- Ca2Ag3In5 (Cmc21): r²SCAN average formation energy E_f for a vacancy set 0.75 eV
- K3BiCd2O6 (C2/m): r²SCAN bulk modulus B_0 84 GPa
- BiInTe (Pnma), temperature: 500, phases: crystal: r2SCAN+rVV10 crystal volume V at T = 500 K from ab initio MD 35.06 A^3/atom
- TiV15O24 (P1): r2SCAN+U E_f -2.56 eV atom⁻¹
- MgTa2O6 (P42/mnm): r²SCAN bulk modulus B_0 199 GPa; vs experiment: bulk modulus = 205.8 GPa (powder, high-pressure synchrotron X-ray diffraction)
- ScIr2O6 (P21/m): r²SCAN {0001} Wulff area fraction 3.9 %
- ordered Hg0.8Cd0.2S(11-20) surface (P3m1): r2SCAN+rVV10 specific surface energy 0.34 J m-2
- melilite-type La2Be2GeO7: an optimally tuned hybrid with spin-orbit coupling calculated E_gap 6.92 eV
- ordered PbZr0.625Ti0.375O3 (Pm), point defect Sb_Ti: r2SCAN, against HSE06's band edges depth of the donor charge transition level from the CBM 0.96 eV, acceptor transition level relative to the valence band maximum 2.67 eV, ionization energy of the deepest defect level, measured from the nearer band edge 0.96 eV, defect emission peak energy 2.16 eV, defect capture barrier E_b (classical) 1.47 eV
- CsMgScTe3 (Cmcm): the study of doping limits (r2SCAN+rVV10, against HSE06's band edges) p-type pinning energy relative to the VBM -0.04 eV, n-type pinning energy below the CBM 0.02 eV, larger of the n-type and p-type doping limits 0.02 eV
- Zn2AlO2N (Cmc21): HSE06 calculated E_gap 3.09 eV
- La7Ga16ZrO36 (P1): HSEsol (remark: the magnetic order is undecided) magnetization M 0.02 μB per atom
- LaCu2Cd9 (I41/amd): r²SCAN V/N 20.6 A^3/atom
- PdAu6 (R-3m), (11-23) surface: PBEsol work function Φ 5.14 eV
- BiS2 (C2/m): HSE06+D3 calculated direct gap E_g^dir 1.85 eV, calculated band gap including spin-orbit coupling 1.23 eV, ρ 6.73 g/cm³, energy relative to the most stable decomposition products 3 meV per atom; vs experiment: optical gap = 1.1 eV (at an unstated temperature, by UV-Vis-NIR spectroscopy)
- Sc2Tc3Si4 (P21/c), (10-2) surface: r²SCAN specific surface energy 2.00 J m-2
- CuBe2GaTe4 (I-42m): the study of doping limits (r2SCAN+rVV10, against HSE06's band edges) n-type pinning energy below the CBM 0.73 eV, p-type pinning energy relative to the VBM -0.02 eV, larger of the n-type and p-type doping limits 0.73 eV
- SrMg4Pd2 (P42/mnm): r2SCAN+rVV10 calculated E_gap 0.00 eV
- delafossite CuGaO2 (R-3m): r²SCAN (remark: no self-trapped carrier was found) self-trapping energy E_ST of a hole 0.00 eV
- LaAsOS2 (P4/nmm): rev-vdW-DF2 E_f -1.69 eV atom⁻¹
- Ti5VC4 (C2/m), O as a dilute alloying solute: r²SCAN C-site substitutional solution enthalpy of O -5.60 eV, solution energy of O on the C site at saturation 0.04 eV, O_C defect relaxation volume ΔV_rel -0.2 Å3
- Ba2LaAsO6 (Fm-3m): PBEsol E_f -2.62 eV atom⁻¹
- HfTaN2 (Pbcm), As as a dilute alloying solute: PBEsol N-site substitutional solution enthalpy of As 3.57 eV, solution energy of As on the N site at saturation 4.32 eV, As_N defect relaxation volume ΔV_rel 14.7 Å3
- Ba4GeP4(210) surface (P-43n): r2SCAN+rVV10 (remark: may be polar) specific surface energy 0.76 J m-2